DFT results

compound, space group, system, experiment, functional, volume per atom [Å³ per atom]
WNbP2Br2, P-6m2, +1.6% biaxial strain in the (0001) plane, -, DFT-LDA, 18.6
B1 InAs, -, "(111) biaxial strain, ε = +1.6%", unstrained InAs (F-43m): volume = 27.79 Å³/atom (diffraction), SCAN, 23.1
MgZn4O5, Imm2, +1.2% uniaxial strain along [010], -, r2SCAN meta-GGA, 11.9
rhombohedral Eu2Co12Ni3Cd2, R-3m, -, -, PBE+U, 13.8
ZrWAg2S4, P3m1, at 1.5 GPa, -, PBE+D3(BJ), 17.9
tetragonal K2NaVO3, P4_2/mnm, -, -, PBE+U, 17.5
monoclinic InScAl2Se6, Cm, -, -, DFT-LDA, 23.1
trigonal BeZnO2, P3m1, -0.5% uniaxial strain parallel to [1-100], -, PET-OMAD-S+D3(BJ) (machine-learned potential), 9.0
monoclinic InGaSeTe, Cm, "(100) biaxial strain, ε = -1.5%", -, PET-OMAD-S+D3(BJ) (machine-learned potential), 27.0
orthorhombic PtSi, Pnma, +2% uniaxial strain along [001], unstrained PtSi (Pnma): volume = 14.79 Å³/atom (diffraction), revPBE, 15.7
YInF6, P4/mmm, +1.5% biaxial strain in the (110) plane, -, PET-MAD-S 1.6 (machine-learned potential), 19.4
cubic SrSnO3, Pm-3m, pressurized to 4 GPa, SrSnO3 (Pnma) at ambient pressure: volume = 13.13 Å³/atom (diffraction), DFT (PBEsol), 13.1